First-principles data

PET-OMat-S+D3(BJ) (machine-learned potential) gives antifluorite Na₂O (+2.4% uniaxial strain parallel to [111]) an energy relative to the unstrained cell of 1.606 meV/atom and a uniaxial stress, positive in tension of 1.560 GPa.
DFT-PBEsol predicts that Al₂Y₅LaO₁₂ in Cm, No. 8 ([001], [010] shear strain component = +2.25%) has a computed band gap of 4.31 eV.
vdW-DF-cx gives TaY₃O₇ in Cmmm, No. 65 (in the La₃TaO₇ lattice) a computed band gap of 3.28 eV.
DFT-PBEsol gives B2 HfRu in Pm-3m a lattice constant a of 3.210 Å, a density of 14.03 g/cm³ and a mean distance to the nearest neighbour of 2.780 Å. Experimentally, it has a = 3.225 Å (diffraction).
DFT-PBEsol gives CoGe in Pnma, No. 62 a density of 8.614 g/cm³, a mean distance to the nearest neighbour of 2.316 Å, a lattice constant a of 5.366 Å, a lattice constant b of 3.129 Å, a lattice constant c of 6.042 Å and a mean distance from the Co site to its 10 nearest neighbours of 2.551 Å. In experiments on CoGe (Ni3Sn4 type, C2/m), the density is 8.24 g/cm³ (pycnometric).
DFT (LDA) predicts that AlGa₂As₂Sb in Imm2, No. 44 has a lowest optical phonon at the zone centre (negative if imaginary) of 61.81 cm⁻¹.
DFT-PBEsol gives A15 AuTa₃ in Pm3̄n, No. 223 a volume of 17.4 Å³ per atom. As measured, AuTa3 (Pm-3n) has a volume of 17.78 Å³/atom (diffraction).
GFN1-xTB (tight binding) gives a two-dimensional structure of NbS₂ a density of states within about 0.2 eV of the Fermi level of 1.476 states/eV per atom and a mean in-plane Young's modulus of the sheet of 48.35 N/m.
PW91+SOC predicts that TiCu in P-6m2 (at 7.5 GPa) has a computed band gap of 0.00 eV.
r2SCAN+D3(BJ) predicts that TaWMoS6 in P3m1 (-1.5% biaxial strain in the (0001) plane) has a lattice constant a of 3.174 Å, a lattice constant c of 18.42 Å, a density of 6.748 g/cm³, a mean distance to the nearest neighbour of 2.412 Å, a shortest distance from W to its first shell of neighbours of 2.404 Å and a longest distance from W to its first shell of neighbours of 2.405 Å.
DFT-PBEsol gives WV in Cmmm, No. 65 a density of states within about 0.2 eV of the Fermi level of 0.877 states/eV per atom and a mean Fermi velocity of 5.058 10⁵ m/s.
r2SCAN+D3(BJ) gives Ga₈Te₄Se₃S in P3m1, No. 156 a computed smallest direct gap of 0.558 eV.
DFT-PBEsol predicts that VW₂N₃ in Immm, No. 71 (in the Nb₂VN₃ lattice) has a mean distance to the nearest neighbour of 2.098 Å and a mean distance from the W site to its 6 nearest neighbours of 2.188 Å.
PET-MAD-S 1.6 (machine-learned potential) gives NbWSi₄ in C2/m, No. 12 a shear modulus (Hill average) of 158.9 GPa and a Young's modulus (Hill average) of 365.9 GPa.
PW91 gives CO₂ in P4₂/mnm, No. 136 a volume of 9.8 Å³ per atom. When CO2 (Pa-3) is measured, the volume is 14.82 Å³/atom (150 K, diffraction).
r2SCAN+rVV10 predicts that ordered GeS₀.₅Se₀.₅ in Amm2, No. 38 has a volume of 21.4 Å³ per atom.